First-principles data

mTASK run on B3InN4 in Amm2, orthorhombic, +1.5% biaxial strain in the (010) plane, other dimensions held finished: hole conductivity effective mass (directional harmonic mean) = 0.672 m_e
r2SCAN run on Co2GeLaSb in P4/nmm, tetragonal finished: mass per unit volume = 8.119 g/cm³, ⟨dNN⟩ = 2.620 angstrom, unit-cell edge length a = 4.310 angstrom, length of lattice vector c = 9.936 angstrom, avg. 1NN shell distance (Co site) = 2.483 angstrom
PBEsol run on Au3Fe2Ir2Pt in Pmmm, orthorhombic, +0.8% biaxial strain in the (010) plane finished: mean atomic volume = 14.9 Å³/atom
r2SCAN run on MnFe2Pt2Co5 in P4/mmm finished: net magnetization = 1.96 μB per atom
PET-MAD-S 1.6 (machine-learned potential) run on MgSb2Sn2 in R-3m, rhombohedral finished: formation enthalpy = -0.12 eV per atom
r²SCAN+rVV10 run on CoGa8Ni3Sr4 in Cm, monoclinic finished: mean atomic volume = 19.7 Å³/atom
PBE0 run on W3MoO12 in I4mm, +2% biaxial strain in the (110) plane finished: theoretical minimum vertical band gap = 2.136 eV
PBEsol run on CaH6LuNa in P-6, hexagonal finished: Debye temperature from elastic constants = 455.9 K
LDA run on Ge3Ni2Si in Aem2, orthorhombic, at 4.5 GPa finished: mean density of states in a window of roughly ±0.4 eV centred on EF = 0.342 states/eV per atom
r2SCAN run on PNbO4 in C2/c finished: mass per unit volume = 3.603 g/cm³, ⟨dNN⟩ = 1.723 angstrom, unit-cell edge length a = 8.212 angstrom, lattice constant b = 9.177 angstrom, length of lattice vector c = 5.024 angstrom, conventional unit cell angle β = 113.8 degrees
HSE06+D3 run on C4H8N3O4P in P1, triclinic, at 3 GPa finished: mean atomic volume = 8.3 Å³/atom [expt.: C4H8N3O4P (P1) at ambient pressure: volume = 9.61 Å³/atom (293 K, diffraction)]
LAK run on ZrNH in P42/mmc (remark: doubtful: it includes the strain energy of another functional's geometry) finished: relative energy E_rel (reference: F-43m ordering) = 283.1 meV atom⁻¹